{"compound": "GePS", "space_group": "Pnna", "method": "r2SCAN+rVV10", "bulk modulus [GPa]": 30}
{"compound": "MnSbSe4", "space_group": "C2/m", "method": "r2SCAN+rVV10", "bulk modulus [GPa]": 36}
{"compound": "Y2NiCoO6", "space_group": "R-3", "method": "r2SCAN+U", "bulk modulus [GPa]": 181}
{"compound": "In2BiSb", "space_group": "I-42d", "method": "r2SCAN+rVV10", "bulk modulus [GPa]": 42}
{"compound": "beta-CsPbBr3", "experimental value": "CsPbBr3 (orthorhombic perovskite, Pnma): bulk modulus 17.5 GPa (300 K, high-pressure synchrotron powder XRD)", "method": "r2SCAN+rVV10", "bulk modulus [GPa]": 22}
{"compound": "La2(SeO3)3", "space_group": "Pnma", "method": "r²SCAN", "bulk modulus [GPa]": 62}
{"compound": "face-centered cubic Co", "experimental value": "bulk modulus 187 GPa (fcc)", "method": "r²SCAN", "bulk modulus [GPa]": 213}
{"compound": "CoNi7Si8", "space_group": "P-1", "method": "r²SCAN", "bulk modulus [GPa]": 185}
{"compound": "LaHfCo6B4", "space_group": "Pmmm", "method": "r²SCAN", "bulk modulus [GPa]": 217}
{"compound": "Tb6FeBi2", "space_group": "P-62m", "method": "r2SCAN+rVV10", "bulk modulus [GPa]": 60}
{"compound": "TiZn2Al5", "space_group": "C2/m", "method": "r²SCAN", "bulk modulus [GPa]": 81}
{"compound": "Y2TaNbSi2", "space_group": "P-4m2", "method": "r²SCAN", "bulk modulus [GPa]": 110}
{"compound": "ZrTiSe4", "space_group": "P2/m", "method": "r2SCAN+rVV10", "bulk modulus [GPa]": 36}
{"compound": "TiPt2Zn", "space_group": "Pmmn", "method": "r²SCAN", "bulk modulus [GPa]": 209}
{"compound": "AgAu2Zn3", "space_group": "Cmmm", "method": "r²SCAN", "bulk modulus [GPa]": 123}
{"compound": "Sc4SnSiC2", "space_group": "P-6m2", "method": "r²SCAN", "bulk modulus [GPa]": 105}